DFT results

[r²SCAN] NiSi3P4 in I-42m, No. 121: cell length a = 5.164 Å, length of lattice vector c = 10.36 Å [observed: a = 5.16, c = 10.35 Å (diffraction)]
[PBE+D3(BJ)] Sb2Se3 in Pnma: cell length a = 11.68 Å, b = 3.992 Å, length of lattice vector c = 11.32 Å, density = 6.043 g cm⁻³, average nearest-neighbor distance = 2.691 Å, average layer-to-layer distance = 5.841 Å [observed: a = 11.68 Å (300 K, on the paper's own axes), density = 5.81 g/cm³ (300 K)]
[r²SCAN] SnSi3 in R3m, Ga substituting for Sn, 1 in 7: cell length a = 4.002 Å, length of lattice vector c = 19.92 Å, mean dopant-site bond length (CN = 4) = 2.391 Å, relative variation of the volume per atom = -1.927 %
[GGA-PBE] AlScCl6 in R-3, No. 148, Ge replacing Al (Ge(Al)), 1/4 substitution: cell length a = 6.262 Å, length of lattice vector c = 16.76 Å, mean dopant-site bond length (CN = 6) = 2.480 Å, relative variation of the volume per atom = 1.660 %
[r²SCAN] CdMnSe2 in Cm: cell length a = 7.313 Å, b = 4.256 Å, length of lattice vector c = 7.342 Å
[GGA-PBEsol] Ni2CoSi6 in Immm, No. 71: cell length a = 3.783 Å, b = 5.332 Å, length of lattice vector c = 11.35 Å
[GGA-PBEsol] ordered Sc0.5Ga0.5N in R-3m, No. 166, Ca replacing Sc (Ca(Sc)), Ca doping level: 25%: cell length a = 3.137 Å, length of lattice vector c = 14.87 Å, mean dopant-site bond length (CN = 6) = 2.291 Å, relative variation of the volume per atom = 2.903 %
[r²SCAN+D3(BJ)] In3Ga3Se2Te4 in Cm: cell length a = 18.19 Å, b = 4.087 Å, length of lattice vector c = 10.59 Å, density = 5.300 g cm⁻³, average nearest-neighbor distance = 2.612 Å, conventional unit-cell parameter β = 103.3 deg
[GGA-PBE] ScCu2N2I in I-4m2, No. 119: cell length a = 4.044 Å, length of lattice vector c = 10.79 Å, density = 6.151 g cm⁻³, average nearest-neighbor distance = 2.190 Å, smallest interatomic separation = 2.001 Å
[GGA-PBEsol] NbTaO5 in Pm, No. 6, Cl replacing O (Cl(O)) (site 2 of 5), Cl doping level: 5%: cell length a = 3.835 Å, b = 3.896 Å, length of lattice vector c = 6.909 Å, mean dopant-site bond length (CN = 2) = 2.423 Å, relative variation of the volume per atom = 0.737 %
[GGA-PBEsol] LiCl in Immm, No. 71, (110) biaxial strain, ε_∥ = -2%: cell length a = 3.507 Å, b = 3.622 Å, length of lattice vector c = 4.960 Å
[GGA-PBE] ordered W0.5Mo0.5S2, isolated sheet: cell length a = 3.185 Å, b = 5.518 Å, thickness between the outermost atoms = 3.136 Å
[r²SCAN] ZrSiS in P4/nmm, No. 129, Ga replacing Si (Ga(Si)), Ga doping level: 12.5%: cell length a = 3.562 Å, length of lattice vector c = 8.122 Å, mean dopant-site bond length (CN = 8) = 2.686 Å, relative variation of the volume per atom = 0.495 %
[DFT-LDA] GeSiN2O in Cm, No. 8: cell length a = 5.608 Å, b = 9.059 Å, length of lattice vector c = 4.967 Å
[r²SCAN] SnGeSi4 in C2221, No. 20: cell length a = 5.668 Å, b = 16.96 Å, length of lattice vector c = 5.657 Å, density = 3.709 g cm⁻³, average nearest-neighbor distance = 2.421 Å, average distance from Sn to its 4 nearest neighbors = 2.564 Å
[rVV10] PbSnSSe in Pmc21, No. 26, Sb replacing Pb (Sb(Pb)), Sb doping level: 25%: cell length a = 4.228 Å, b = 4.392 Å, length of lattice vector c = 11.97 Å, mean dopant-site bond length (CN = 6) = 3.070 Å, relative variation of the volume per atom = -0.853 %